Calculated properties

PBEsol predicts that K2Sb2TiS6 (P-3) has a volume of 25.2 Å³/atom.

PET-OMat-S (machine-learned potential) gives HfTiB2 (P21/m) (-0.5% biaxial strain in the (001) plane) a volume of 11.8 Å³/atom.

MACE-MPA-0 (machine-learned potential) predicts that orthorhombic ScPb2TaO6 (No. 25) has a volume of 14.2 Å³/atom.

SevenNet-l3i5+D3(BJ) (machine-learned potential) gives trigonal ordered Hf0.5Ti0.5S2 (No. 164) a volume of 19.9 Å³/atom.

PBEsol gives monoclinic Y2Sc2GaN5 (No. 12) a volume of 12.2 Å³/atom.

PET-OMat-S (machine-learned potential) predicts that cubic CoFeNi6 (No. 225) has a volume of 10.9 Å³/atom.

PBEsol predicts that Ge3Si3N8 (Pm) (-2.25% uniaxial strain along [010]) has a volume of 11.2 Å³/atom.

PET-OMat-S (machine-learned potential) predicts that Au2Ni3Sn2 (C2/m) (-1.5% uniaxial strain along [001]) has a volume of 17.3 Å³/atom.

PBE predicts that CoNiSn4 (P4/nmm) has a volume of 20.4 Å³/atom.

PET-OMAD-S (machine-learned potential) predicts that orthorhombic Nb3CN2 (No. 59) (-2% biaxial strain in the (001) plane) has a volume of 10.5 Å³/atom.

PBE gives monoclinic Pd5Cu2 (No. 12) a volume of 14.5 Å³/atom.

MEAM (force field) gives MnFe (Pm-3m) (+3% uniaxial strain along [111]) a volume of 12.2 Å³/atom.

Experiment gives VC (Fm-3m) a volume of 9.14 Å³/atom (diffraction). PBEsol predicts that B1 vanadium(IV) carbide has a volume of 8.8 Å³/atom.

PBEsol predicts that monoclinic ordered Sc0.75In0.25N (No. 12) (-1% biaxial strain in the (001) plane) has a volume of 11.4 Å³/atom.

In experiments on unstrained InN (P63mc), the volume is 15.39 Å³/atom (diffraction). PBE predicts that cubic indium mononitride (+1% uniaxial strain along [111]) has a volume of 16.1 Å³/atom.

rigid-ion Morse (force field) gives monoclinic ordered Sn0.25Ge0.5Si0.25O2 (No. 10) a volume of 9.7 Å³/atom.